DFT results

| compound | space group | case | measured | method | computed min. direct gap [eV] |
|---|---|---|---|---|---|
| La2 Se4 Sn1 | #12 | lattice fixed to that of Y₂SnSe₄ | - | HISS+SOC | 1.828 |
| Ga2 Se2 Te1 | #109 | (100) biaxial strain, ε = +1.5% | - | HSE06 | 2.521 |
| Mg1 Te1 | #166 | - | Mg1 Te1 (F-43m): band gap = 3.5 eV (quoted in the Experimental column of Table 1) | HSE06+D3(BJ) | 2.973 |
| Al3 As2 In1 P2 | #8 | - | - | HSE06 | 2.492 |